V8Rb2O17 [C2/m] by PBE+U => lattice parameter along the a axis 16.06 Å, lattice constant b 3.887 Å, cell parameter along the c axis 11.93 Å, cell angle beta (conventional cell) 97.00 deg
SnZnNiFe [P4mm] by PBE => lattice parameter along the a axis 3.012 Å, cell parameter along the c axis 6.416 Å, ρ 8.518 g/cc, average nearest-neighbour interatomic distance 2.596 Å
Cu2InGaO4 [P2/m], -3% uniaxial strain along [100] by LDA => lattice parameter along the a axis 5.252 Å, lattice constant b 3.135 Å, cell parameter along the c axis 5.980 Å, ρ 6.640 g/cc, average nearest-neighbour interatomic distance 1.870 Å, minimum distance from In to its nearest neighbors 2.131 Å
Cr2CdS4 thiospinel by PBE => lattice parameter along the a axis 10.31 Å, ρ 4.177 g/cc, average nearest-neighbour interatomic distance 2.437 Å, minimum distance from Cr to its nearest neighbors 2.424 Å, longest Cr bond length in the first coordination shell 2.424 Å [measured: a = 10.19 Å (spinel), density = 4.23 g/cm³ (spinel)]
rhombohedral boron subnitride B13N2, at a pressure of 8 GPa by r2SCAN => lattice parameter along the a axis 5.428 Å, cell parameter along the c axis 12.25 Å, ρ 2.686 g/cc, average nearest-neighbour interatomic distance 1.581 Å, minimum distance from N to its nearest neighbors 1.411 Å, longest N bond length in the first coordination shell 1.551 Å [measured: B13N2 (R-3m) at ambient pressure: a = 5.458, c = 12.253 Å (polycrystal, X-ray diffraction), density = 2.666 g/cm³]
H4MgZnO4 [C2/m], -0.75% uniaxial strain along [010] by PBE+D3(BJ) => lattice parameter along the a axis 10.71 Å, lattice constant b 3.161 Å, cell parameter along the c axis 5.535 Å, ρ 3.261 g/cc, average nearest-neighbour interatomic distance 1.197 Å, minimum distance from Zn to its nearest neighbors 2.116 Å
TaInAg2O5 [P4mm], at a pressure of 15 GPa by r2SCAN => lattice parameter along the a axis 3.919 Å, cell parameter along the c axis 7.518 Å, ρ 8.506 g/cc, average nearest-neighbour interatomic distance 2.054 Å, minimum distance from Ag to its nearest neighbors 2.413 Å, longest Ag bond length in the first coordination shell 2.607 Å
IrPbPAs [P3m1], biaxially strained by +2% in the (0001) plane by r2SCAN => lattice parameter along the a axis 3.805 Å, cell parameter along the c axis 8.206 Å, ρ 8.155 g/cc, average nearest-neighbour interatomic distance 2.433 Å, minimum distance from P to its nearest neighbors 2.274 Å, longest P bond length in the first coordination shell 2.274 Å